Calculated properties

* Ti5MoIr6 (Pm), +1.5% biaxial strain in the (010) plane: PBEsol lattice parameter a 5.488 angstrom, unit cell dimension b 4.374 angstrom, unit-cell edge length c 7.532 angstrom, density ρ 13.80 g/cm^3, average nearest-neighbor distance 2.615 angstrom, shortest Mo nearest-neighbour distance 2.619 angstrom
* vanadium rhenium sulfide (VReS4) (P-6m2, No. 187), at 2 GPa: rev-vdW-DF2 lattice parameter a 3.135 angstrom, unit-cell edge length c 11.44 angstrom, density ρ 6.230 g/cm^3, average nearest-neighbor distance 2.367 angstrom, average V-site bond length (6 nearest neighbors) 2.333 angstrom
* strontium titanium silicide (SrTiSi2) (Pmc2_1, No. 26), at 2 GPa: PBEsol lattice parameter a 3.648 angstrom, unit cell dimension b 6.510 angstrom, unit-cell edge length c 7.089 angstrom, density ρ 3.781 g/cm^3, average nearest-neighbor distance 2.599 angstrom, shortest Si nearest-neighbour distance 2.400 angstrom
* PtCu5Sn6 intermetallic (C2/m, No. 12), +1% biaxial strain in the (001) plane: PBEsol lattice parameter a 12.55 angstrom, unit cell dimension b 4.160 angstrom, unit-cell edge length c 8.642 angstrom, density ρ 9.018 g/cm^3, average nearest-neighbor distance 2.590 angstrom, shortest Sn nearest-neighbour distance 2.647 angstrom
* barium lead hafnium oxide (Ba2PbHf3O9) (P4/mmm, No. 123), -1.5% biaxial strain in the (110) plane: PBE lattice parameter a 4.177 angstrom, unit-cell edge length c 12.36 angstrom, density ρ 8.944 g/cm^3, average nearest-neighbor distance 2.239 angstrom, shortest Pb nearest-neighbour distance 2.915 angstrom, longest Pb–neighbour distance in the first coordination sphere 2.991 angstrom
* Tl3Br2I (P-6m2, No. 187), -0.5% uniaxial strain along [0001]: PBEsol lattice parameter a 4.541 angstrom, unit-cell edge length c 12.30 angstrom, density ρ 6.801 g/cm^3, average nearest-neighbor distance 3.301 angstrom, shortest Tl nearest-neighbour distance 3.272 angstrom, longest Tl–neighbour distance in the first coordination sphere 3.422 angstrom
* ZrTiSi2 (Pmn21), -1% biaxial strain in the (010) plane: PBE lattice parameter a 3.692 angstrom, unit cell dimension b 6.827 angstrom, unit-cell edge length c 5.132 angstrom, density ρ 5.013 g/cm^3, average nearest-neighbor distance 2.530 angstrom, shortest Zr nearest-neighbour distance 2.684 angstrom
* vanadium iridium germanide (V4Ir7Ge6) (Im-3m, No. 229): PBE lattice parameter a 8.047 angstrom
* SnSSe (Cm), +2% biaxial strain in the (001) plane: r²SCAN+D3(BJ) lattice parameter a 14.07 angstrom, unit cell dimension b 3.820 angstrom, unit-cell edge length c 8.828 angstrom, density ρ 5.018 g/cm^3, average nearest-neighbor distance 2.614 angstrom, shortest S nearest-neighbour distance 2.563 angstrom
* rubidium yttrium vanadium oxide (RbYV2O6) (P4/mmm, No. 123): PBE lattice parameter a 3.878 angstrom, unit-cell edge length c 7.605 angstrom, density ρ 5.404 g/cm^3, average nearest-neighbor distance 2.071 angstrom
* MoWS2Se2 (Pm, No. 6), +3% biaxial strain in the (001) plane: r²SCAN+D3(BJ) lattice parameter a 5.766 angstrom, unit cell dimension b 3.331 angstrom, unit-cell edge length c 12.60 angstrom, density ρ 6.885 g/cm^3, average nearest-neighbor distance 2.464 angstrom, shortest Mo nearest-neighbour distance 2.428 angstrom
* TiFeO3 (R3c), +2.4% uniaxial strain along [0001]: PBE lattice parameter a 5.075 angstrom, unit-cell edge length c 14.15 angstrom, density ρ 4.789 g/cm^3, average nearest-neighbor distance 1.939 angstrom, shortest Fe nearest-neighbour distance 2.054 angstrom, longest Fe–neighbour distance in the first coordination sphere 2.127 angstrom; vs experiment: unstrained TiFeO3 (LiNbO3-type, R3c): a = 5.124, c = 13.747 Å (hexagonal setting, synchrotron powder XRD); unstrained TiFeO3 (wangdaodeite (LiNbO3 type), R3c): density 4.9 g/cm³
* PdAu7 intermetallic (Cmmm, No. 65), -1% uniaxial strain along [100]: PBEsol lattice parameter a 5.722 angstrom, unit cell dimension b 16.25 angstrom, unit-cell edge length c 2.907 angstrom, density ρ 18.24 g/cm^3, average nearest-neighbor distance 2.838 angstrom, shortest Au nearest-neighbour distance 2.820 angstrom
* skutterudite iridium triantimonide, -2.4% uniaxial strain along [111]: r2SCAN lattice parameter a 9.295 angstrom, density ρ 9.229 g/cm^3, average nearest-neighbor distance 2.620 angstrom, shortest Ir nearest-neighbour distance 2.614 angstrom, longest Ir–neighbour distance in the first coordination sphere 2.636 angstrom, average strain perpendicular to the loading direction 0.665 %; vs experiment: unstrained IrSb3 (skutterudite, Im-3): a = 9.253 Å (298 K), density 9.35 g/cm³
* yttrium cobalt germanide (YCo6Ge6) (Cmcm, No. 63): PBE lattice parameter a 7.858 angstrom, unit cell dimension b 17.63 angstrom, unit-cell edge length c 5.099 angstrom
* Si2CO6 (C2, No. 5), -1.2% uniaxial strain along [010]: LDA lattice parameter a 7.484 angstrom, unit cell dimension b 4.744 angstrom, unit-cell edge length c 5.067 angstrom, density ρ 3.031 g/cm^3, average nearest-neighbor distance 1.478 angstrom, shortest Si nearest-neighbour distance 1.603 angstrom
* titanium zirconium telluride (TiZrTe4) (P2/m, No. 10), at 4 GPa: r²SCAN+D3(BJ) lattice parameter a 6.319 angstrom, unit cell dimension b 3.776 angstrom, unit-cell edge length c 6.574 angstrom, density ρ 6.876 g/cm^3, average nearest-neighbor distance 2.769 angstrom, average Zr-site bond length (6 nearest neighbors) 2.840 angstrom; vs experiment: TiZrTe4 (P2/m): c = 6.55 Å (X-ray diffraction, on the paper's own axes)
* L1₂-ordered Pt3Ag: r2SCAN lattice parameter a 3.972 angstrom, density ρ 18.36 g/cm^3, average nearest-neighbor distance 2.809 angstrom, shortest Ag nearest-neighbour distance 2.809 angstrom, longest Ag–neighbour distance in the first coordination sphere 2.809 angstrom; vs experiment: a = 3.9 Å (AuCu3 I type (L1_2))
* Li4SiGeO6 (Cm), -2.4% uniaxial strain along [001]: PBEsol lattice parameter a 5.465 angstrom, unit cell dimension b 9.567 angstrom, unit-cell edge length c 4.645 angstrom, density ρ 3.070 g/cm^3, average nearest-neighbor distance 1.757 angstrom, shortest Si nearest-neighbour distance 1.608 angstrom
* Pt3SSe5 (P3m1, No. 156), +2% biaxial strain in the (0001) plane: PBE+D3(BJ) lattice parameter a 3.816 angstrom, unit-cell edge length c 13.93 angstrom, density ρ 9.571 g/cm^3, average nearest-neighbor distance 2.519 angstrom, shortest Pt nearest-neighbour distance 2.470 angstrom, longest Pt–neighbour distance in the first coordination sphere 2.536 angstrom
* sodium silver sulfide (Na3AgS2) (Ibam, No. 72), +0.5% biaxial strain in the (001) plane: PBEsol lattice parameter a 6.388 angstrom, unit cell dimension b 12.50 angstrom, unit-cell edge length c 6.871 angstrom, density ρ 2.917 g/cm^3, average nearest-neighbor distance 2.560 angstrom, shortest S nearest-neighbour distance 2.360 angstrom; vs experiment: Na3AgS2 (Ibam): a = 6.38, b = 12.581, c = 6.896 Å (diffraction, on the paper's own axes)
* gallium aluminum antimonide (Ga3Al2Sb5) (R3m, No. 160), at 1.5 GPa: PBE lattice parameter a 4.359 angstrom, unit-cell edge length c 53.32 angstrom, density ρ 4.952 g/cm^3, average nearest-neighbor distance 2.666 angstrom
* manganese tin nitride (MnSnN2) (C2/m, No. 12), +1.6% biaxial strain in the (010) plane: PBE lattice parameter a 5.632 angstrom, unit cell dimension b 3.205 angstrom, unit-cell edge length c 5.704 angstrom, density ρ 6.876 g/cm^3, average nearest-neighbor distance 2.278 angstrom, shortest N nearest-neighbour distance 2.258 angstrom
* In2PAs (P-4m2), -0.5% biaxial strain in the (001) plane: PBEsol lattice parameter a 4.202 angstrom, unit-cell edge length c 6.003 angstrom, density ρ 5.256 g/cm^3, average nearest-neighbor distance 2.568 angstrom, shortest In nearest-neighbour distance 2.554 angstrom, longest In–neighbour distance in the first coordination sphere 2.611 angstrom
* NbTaAsP (Imm2, No. 44), -1.5% uniaxial strain along [100]: PBEsol lattice parameter a 3.311 angstrom, unit cell dimension b 3.409 angstrom, unit-cell edge length c 11.51 angstrom, density ρ 9.710 g/cm^3, average nearest-neighbor distance 2.533 angstrom, shortest P nearest-neighbour distance 2.505 angstrom
* Pb2SSe, sheet: PBE lattice parameter a 4.329 angstrom, unit cell dimension b 4.374 angstrom, average nearest-neighbor distance 2.761 angstrom, out-of-plane distance between the outermost atoms 2.812 angstrom, shortest S nearest-neighbour distance 2.703 angstrom, longest S–neighbour distance in the first coordination sphere 3.251 angstrom
* strontium hafnium zirconium oxide (Sr3Hf2ZrO9) (P4/mmm, No. 123): r2SCAN lattice parameter a 4.120 angstrom, unit-cell edge length c 12.36 angstrom, density ρ 6.765 g/cm^3, average nearest-neighbor distance 2.226 angstrom, shortest Hf nearest-neighbour distance 2.049 angstrom, longest Hf–neighbour distance in the first coordination sphere 2.060 angstrom
* W2Mo2S5Se3 (Cm): PBE+D3(BJ) lattice parameter a 25.39 angstrom, unit cell dimension b 3.201 angstrom, unit-cell edge length c 5.536 angstrom, density ρ 7.224 g/cm^3, average nearest-neighbor distance 2.432 angstrom, lattice angle β of the conventional cell 102.2 degrees
* Al8C3Si3 (Cm, No. 8): PBEsol lattice parameter a 19.16 angstrom, unit cell dimension b 3.479 angstrom, unit-cell edge length c 6.250 angstrom, density ρ 2.683 g/cm^3, average nearest-neighbor distance 2.112 angstrom, lattice angle β of the conventional cell 92.86 degrees
* HfZrN2 (P-6m2), P-6m2 order with 25% unlike pairs: PBEsol lattice parameter a 3.142 angstrom, unit-cell edge length c 21.65 angstrom, density ρ 10.69 g/cm^3, average nearest-neighbor distance 2.256 angstrom
* CuIn2 intermetallic (P-3m1, No. 164), at 4 GPa: PBEsol lattice parameter a 3.235 angstrom, unit-cell edge length c 6.269 angstrom, density ρ 8.567 g/cm^3, average nearest-neighbor distance 2.660 angstrom, shortest In nearest-neighbour distance 2.660 angstrom, longest In–neighbour distance in the first coordination sphere 2.660 angstrom
* MnFe3Ni12 intermetallic (P4/mmm, No. 123), +1.6% biaxial strain in the (001) plane: PBEsol lattice parameter a 3.551 angstrom, unit-cell edge length c 13.72 angstrom, density ρ 8.893 g/cm^3, average nearest-neighbor distance 2.459 angstrom, shortest Ni nearest-neighbour distance 2.446 angstrom, longest Ni–neighbour distance in the first coordination sphere 2.511 angstrom